formula; symmetry; method; result; expt.
Fe2Hf3Ta2O13; C2/m; PBE; "mass density 7.50 g/cc; E_hull (compound itself excluded from the hull) 98 meV per atom; cohesive energy 6.97 eV per atom; DOS at the Fermi level 0.24 per eV per atom"; -
orthorhombic yttrium manganite; No. 62; PBE+U; magnetization M 0.80 μB per atom; YMnO3 (hexagonal, P63cm): saturation moment per atom 0.04 μB (in a saturating field, average per Mn over oxygen-deficient strained film on Al2O3 with coexisting ferromagnetic and antiferromagnetic regions, SQUID magnetometry)
alpha-PbO2-type tin dioxide; No. 60; r2SCAN; calculated minimum direct energy gap 2.09 eV; SnO2 (Pbcn): band gap 3.74 eV (film, optical transmission)
Gd2Pt2Cu3Zn5; R3m; r2SCAN+rVV10; "mass density 11.20 g/cc; cohesive energy 3.98 eV per atom; DOS at the Fermi level 0.346 per eV per atom"; -
K2ZrSiO5; No. 63; r2SCAN; magnetization M 0.00 μB per atom; -
OsInGa2; P42/mnm; PBE; ΔHf -0.10 eV per atom; -
MoCoGe; No. 216; r2SCAN; "mass density 8.61 g/cc; E_hull (compound itself excluded from the hull) 125 meV per atom; cohesive energy 4.74 eV per atom; DOS at the Fermi level 1.06 per eV per atom"; -
delafossite copper aluminum oxide; No. 166; r2SCAN; magnetization M 0.00 μB per atom; -
PbPoS3; No. 62; r2SCAN; magnetization M 0.00 μB per atom; -
PdF2; Pbcn; r2SCAN; "maximum altermagnetic spin splitting 0.25 eV; average altermagnetic spin splitting 0.033 eV; energy by which the lowest altermagnetic ordering is favored over its best non-AM competitor 16.7 meV per magnetic atom"; -
La3AgSiS7; No. 173; HSE06; cell volume per atom 22.9 Å^3/atom; volume 22.67 Å³/atom (293 K, diffraction)
Li2BeH(NH2)3; No. 1; HSE06; "calculated minimum direct energy gap 5.69 eV; mass density 1.13 g/cc"; -
Ti5As6; No. 10; a learned potential, on a structure that the potential relaxed and DFT didn't; "volume after relaxation with a machine-learning interatomic potential instead of DFT 18.27 Å^3/atom; ΔEf with both energy and relaxation from an ML potential instead of DFT -0.816 eV per atom; MLIP energy above competing phases (MLIP-relaxed structure, no DFT relaxation) 86 meV per atom"; -
WCl3; R-3c; r2SCAN+U+rVV10; cell volume per atom 22.3 Å^3/atom; -
LiNiMn2O6; No. 12; r2SCAN; "mass density 4.39 g/cc; E_hull (compound itself excluded from the hull) 49 meV per atom; cohesive energy 4.80 eV per atom"; -
thorium oxytelluride; No. 129; r2SCAN+rVV10; magnetization M 0.00 μB per atom; -